Compound; Symmetry; Method; G-modulus [GPa]; Young's modulus E [GPa]; Poisson coefficient; ρ [g/cm3]; Bulk modulus under hydrostatic loading [GPa]; Elastic anisotropy (universal index); observed
rhombohedral In1 Se1 Y2; R-3m, no. 166; r²SCAN+rVV10; 34.8; 89.4; 0.28; 5.86; 68.7; 3.6; -
monoclinic As1 Sc4 Se1 Te2; P2/m, no. 10; DFT (r2SCAN); 47.2; 118; 0.24; 5.34; 76.5; 0.67; -
LaInBi2; P4/mmm; r²SCAN+rVV10; 17.2; 46.7; 0.36; 9.43; 55.3; 1.1; -
orthorhombic Co1 Mg2 Sc3; Cmmm, no. 65; DFT (r2SCAN); 25.7; 65.9; 0.28; 3.06; 50.2; 0.15; -
tetragonal Ge3 Ir4 Ti1 Y2; P-4m2, no. 115; DFT (r2SCAN); 51.3; 140; 0.36; 11.3; 172; 0.43; -
hexagonal Au1 Zn4 Zr1; P6/mmm, no. 191; DFT (r2SCAN); 46.6; 123; 0.32; 9.52; 117; 0.71; -
Sr2InBi5; I4/mmm; r²SCAN+rVV10; 12.4; 34.1; 0.37; 8.90; 44.9; 1.9; -
Ta6Fe7 mu phase; -; DFT (r2SCAN); 103; 261; 0.27; 13.2; 192; 0.16; Young's modulus = 269 GPa (nanoindentation)
V2FePtN; P4/mmm; DFT (r2SCAN); 127; 318; 0.25; 10.2; 208; 0.09; -
triclinic F5 O7 V4; P1, no. 1; r²SCAN+U; 43.8; 92.5; 0.06; 3.52; 29.9; 1.1; -
PrAgSn; P63mc; DFT (r2SCAN); 41.3; 104; 0.26; 7.87; 69.8; 0.22; -
tetragonal Ag2 Cu1 Se4 Si1; I-4, no. 82; DFT (r2SCAN); 12.8; 35.8; 0.40; 5.54; 60.6; 1.4; -
monoclinic Ca1 Sb4 Sr1; Pm, no. 6; r²SCAN+rVV10; 19.2; 48.8; 0.27; 5.61; 33.1; 1.9; -
Au4Zn3Al; I4/mmm; DFT (r2SCAN); 22.8; 64.8; 0.42; 13.4; 137; 9.7; -
tetragonal Ge1 Pr1 Ru1; P4/nmm, no. 129; DFT (r2SCAN); 43.4; 111; 0.28; 8.08; 80.2; 1.4; -
La2Ni3RuSi4; P-4m2; DFT (r2SCAN); 78.6; 197; 0.25; 6.77; 133; 0.35; -
Y5ScAl6; Immm; DFT (r2SCAN); 37.0; 94.1; 0.27; 3.98; 68.0; 4.6; -
monoclinic P4 Ti7; C2/m, no. 12; DFT (r2SCAN); 88.1; 223; 0.27; 4.67; 159; 0.39; -
orthorhombic Co1 Rh5 Sc6; Cmmm, no. 65; DFT (r2SCAN); 64.5; 168; 0.30; 7.11; 141; 0.05; -
orthorhombic As1 Ni1 Sc1; Pnma, no. 62; DFT (r2SCAN); 76.0; 193; 0.27; 6.52; 138; 0.05; -
orthorhombic Ba5 O1 P2 S1; Cmc2_1, no. 36; r²SCAN+rVV10; 16.2; 42.1; 0.30; 4.71; 34.1; 1.9; -
tetragonal Al1 Ge1 Hf4; I422, no. 97; DFT (r2SCAN); 85.7; 211; 0.23; 11.5; 130; 0.21; -
Y3Sn5Bi2; Cmmm; r²SCAN+rVV10; 27.8; 72.8; 0.31; 7.90; 62.2; 0.74; -
Sr2RhCuAl4; Amm2; DFT (r2SCAN); 38.6; 94.4; 0.22; 4.29; 54.6; 0.60; -
orthorhombic Al1 Ga2 Ge2 Ru1 Sc3; Amm2, no. 38; DFT (r2SCAN); 72.8; 179; 0.23; 5.82; 109; 0.18; -
Ga(SO4)F; C2/c; DFT (r2SCAN); 52.8; 130; 0.23; 3.91; 68.9; 1.3; -
rhombohedral Al2 Cr3 Cu1 S8; R3m, no. 160; DFT (r2SCAN); 49.9; 128; 0.28; 3.59; 98.1; 0.21; -
C15H9BrN2O; P-1; r²SCAN+rVV10; 5.8; 15.1; 0.31; 1.72; 11.3; 6.2; -
orthorhombic Co3 Mn2 Zn3; Pmmm, no. 47; DFT (r2SCAN); 63.4; 166; 0.31; 8.07; 141; 3.9; -
Sc3Ir2Cu; P4/mmm; DFT (r2SCAN); 67.8; 175; 0.29; 9.64; 141; 0.09; -
monoclinic F8 Sn1 Sr2; C2/m, no. 12; DFT (r2SCAN); 20.2; 54.4; 0.35; 4.27; 59.8; 11; -
monoclinic Cu2 Mn1 S2 Sn1 Te2; C2, no. 5; DFT (r2SCAN); 22.4; 59.5; 0.33; 5.26; 58.4; 0.83; -